First-principles data

K4SbNbO6 (P3) was studied in DFT-r2SCAN, where its volume equals 17.3 Å³ per atom. SiIn (P6_3mc) was studied in DFT-PBEsol, where its volume equals 25.9 Å³ per atom. Within DFT-PBE, SnTiPb2O6 (Pmm2) is found to have a volume of 13.8 Å³ per atom. RuMoN (I-4m2) (pressurized to 8 GPa) was studied in PET-OMat-S (machine-learned potential), where its volume equals 11.5 Å³ per atom. Within DFT-PBEsol, CuNi4GaSe8 (F-43m) (+0.75% biaxial strain in the (110) plane) is found to have a volume of 18.4 Å³ per atom. Ni3PdSi4 (Pm) (biaxially strained by -0.75% in the (001) plane) was studied in DFT-PBEsol, where its volume equals 12.4 Å³ per atom. GaB4N3As2 (Cm) was studied in rev-vdW-DF2, where its volume equals 13.5 Å³ per atom. In the lab, NbAgO3 (Pbcm) shows a volume of 12.15 Å³/atom (292 K, diffraction). Within SevenNet-0+D3(BJ) (machine-learned potential), NbAgO3 (Fd-3m) is found to have a volume of 14.4 Å³ per atom. Within EAM (force field), AgAu (Pm) is found to have a volume of 16.8 Å³ per atom. Within DFT-PBE, RhCoLi2O4 (C2/m) is found to have a volume of 8.9 Å³ per atom. FeSeS (Pmn2_1) (biaxially strained by +2.4% in the (100) plane) was studied in PBE+rVV10L, where its volume equals 15.5 Å³ per atom. Within rVV10, SnNbTe4 (P3m1) (biaxially strained by +0.75% in the (0001) plane) is found to have a volume of 31.5 Å³ per atom. Within PET-OMAD-S (machine-learned potential), Ge3Si (R3m) (-3% biaxial strain in the (10-10) plane) is found to have a volume of 21.1 Å³ per atom. CuPF4 (Cmmm) (pressurized to 8 GPa) was studied in DFT-PBE, where its volume equals 12.1 Å³ per atom. PdCoOS (R3m) was studied in LAK, where its volume equals 13.8 Å³ per atom. CaHfNP (R3m) was studied in DFT-PBE, where its volume equals 16.6 Å³ per atom. Zn2AsI (R3m) (biaxially strained by +1% in the (0001) plane) was studied in WC, where its volume equals 27.1 Å³ per atom. Si3C2Ge (Imm2) (+1.6% [100] uniaxial strain) was studied in DFT-PBEsol, where its volume equals 13.2 Å³ per atom. Ca2WReO6 (Fm-3m) was studied in DFT-PBEsol, where its volume equals 12.1 Å³ per atom. Within SCAN, ZnMgTe2 (P3m1) is found to have a volume of 30.8 Å³ per atom. SbGaSe2Te (Cm) (+2% biaxial strain in the (100) plane) was studied in PBE+D3(BJ), where its volume equals 25.7 Å³ per atom. Within SevenNet-l3i5 (machine-learned potential), wurtzite SiGe (P63mc) is found to have a volume of 21.9 Å³ per atom. In4Se3 (R-3m) was studied in rev-vdW-DF2, where its volume equals 26.6 Å³ per atom. Measurements on unstrained Hg2Pt (P4/mmm) find a volume of 21.33 Å³/atom (diffraction). Hg2Pt (P4/mmm) (+3% [110] uniaxial strain) was studied in DFT-r2SCAN, where its volume equals 22.7 Å³ per atom.